Simulation summary

[DFT (LDA)] CaZnNI in R3m, no. 160: computed energy band gap = 0.00 eV
[revPBE] Sc2YN3 in C2/m (remark: doubtful: the gap is so narrow that the bands may be crossed or inverted): computed energy band gap = 0.06 eV
[PBEsol+D3(BJ)] GaAlN2 in P3m1, no. 156, biaxial ε_∥ = -2%, (0001) plane: computed energy band gap = 2.66 eV
[PBE+D3(BJ)] MoSSe in P-3m1, no. 164, +1.5% [0001] uniaxial strain: computed energy band gap = 0.66 eV [experiment: MoSSe (Janus 1H monolayer, P3m1): optical gap 1.75 eV (monolayer, 77 K, photoluminescence)]
[DFT-PBE] WO2, sheet: computed energy band gap = 1.38 eV
[RPBE] hcp Cd in P63/mmc, no. 194: computed energy band gap = 0.00 eV [experiment: band gap 0 eV (a metal, no gap)]
[WC] HfSe2, sheet, lattice fixed to that of HfS2: computed energy band gap = 0.00 eV
[PBE0@PBE] Al2PAs in R3m, -1% biaxial strain in the (0001) plane: computed energy band gap = 2.60 eV
[DFT (r2SCAN)] Ge2Si in Imm2, no. 44: computed energy band gap = 0.75 eV
[HSE06@PBE] B4N3P in R-3m, +4.5% shear strain between [1-100] and [11-20]: computed energy band gap = 3.42 eV
[HSE06@PBE] 2H-AlN, biaxial ε_∥ = +1.2%, (0001) plane: computed energy band gap = 5.27 eV [experiment: unstrained AlN (wurtzite, P63mc): band gap 6.2 eV (300 K, direct)]
[DFT-PBEsol] LaScMn2O6 in P-3m1, no. 164, lattice fixed to that of LuScMn2O6: computed energy band gap = 0.00 eV
[HSE06@PBE] PbSiC2 in P3m1, no. 156, P3m1 configuration, 38% heteroatomic pairs: computed energy band gap = 0.99 eV
[DFT-PBE] ScVTe10, sheet, -1.6% equibiaxial in-plane strain: computed energy band gap = 0.00 eV
[GW (G0W0@PBE)] PdP2 in C2/c, no. 15 (remark: doubtful): computed energy band gap = 0.87 eV [experiment: band gap 0.65 eV]
[SCAN] CrCl3, sheet: computed energy band gap = 3.03 eV
[WC] MgPb in P63/mmc, no. 194: computed energy band gap = 0.00 eV
[DFT-PBEsol] HfSeTe, sheet (remark: doubtful: the gap is so narrow that the bands may be crossed or inverted): computed energy band gap = 0.10 eV
[GW (G0W0@PBE)] B1 KCl: computed energy band gap = 8.14 eV [experiment: band gap 8.7 eV (single crystal, direct)]
[mBJ] GeSiO4 in Cmmm, no. 65, (100)-plane biaxial strain: +2%, cell clamped out of plane: computed energy band gap = 4.17 eV
[DFT-PBE] Hf3Nb3Al2C4 in P-3m1, no. 164: computed energy band gap = 0.00 eV
[LAK] Au2GeCO in Amm2, no. 38: computed energy band gap = 0.00 eV
[DFT-PBE] AlTaO4 in Cmmm, at 9 GPa: computed energy band gap = 1.95 eV
[DFT-PBE] NaMgNdHg in F-43m, no. 216, -2% [001] uniaxial strain (remark: not the ground state): computed energy band gap = 0.00 eV